PdAg3(100) surface in Pnnm, 10.0 Å slab / DFT (PBE) / avg. NN distance rNN: 2.836 Å / extent of the slab's atomic coordinates along the surface normal: 8.915 Å / shortest interatomic distance: 2.812 Å
cubic strontium disilicide(001) surface, 6.5 Å slab / r²SCAN+D4 / electron work function: 3.42 eV
Zr2Sn2S5Se3 in Cm / DFT (r2SCAN) / cell length a: 12.99 Å / b-axis length: 7.573 Å / cell length c: 7.402 Å
NiCu2, (010) film, about 7 Å thick, with Ag for the outermost Cu / DFT (PBEsol) / largest on-site spin moment: 0.000 μB
TiNbCoRu in Imma / MACE-MPA-0 (machine-learned potential) / G_Hill: 36.58 GPa / E_VRH: 103.3 GPa / maximum zone-centre vibrational frequency of the computational cell: 233.9 cm^-1
CdB4Sn in Pmmm, Sn_Cd⁰, 24-atom simulation cell / r²SCAN+D3(BJ) / density of electronic states g(E) within roughly 0.4 eV on either side of the Fermi level: 0.259 states/eV per atom
Ti2HgSn(110) surface in Pmmm, 9.7 Å slab / DFT (PBEsol) / density of electronic states g(E) within roughly 0.2 eV on either side of the Fermi level: 1.028 states/eV per atom
MnPtSb, (110) film, about 11 Å thick / r²SCAN+rVV10 / density of electronic states g(E) within roughly 0.2 eV on either side of the Fermi level: 0.417 states/eV per atom / degree of spin polarisation around EF: 18.76 % / largest on-site spin moment: 4.225 μB
monoclinic hafnium oxide(010) surface in P2_1/c, 5.2 Å slab / HSE06@PBE / theoretical minimum direct energy gap: 3.460 eV [lab value: bulk HfO2 (monoclinic, P21/c): smallest direct gap = 5.61 eV (powder, 300 K, diffuse reflectance)]
TaCo2Ni in R-3m / DFT (PBEsol) / formation energy from the elements: -0.33 eV per atom
MoN in P63/mmc, Sb substituting for Mo (site 2 of 2), 1 in 16 / DFT (LDA) / substitution energy E_sub: 4.70 eV
β-Ge3N4 in P63/m, (0001) surface, 4.7 Å film / DFT (PBE) / ionisation energy: 6.10 eV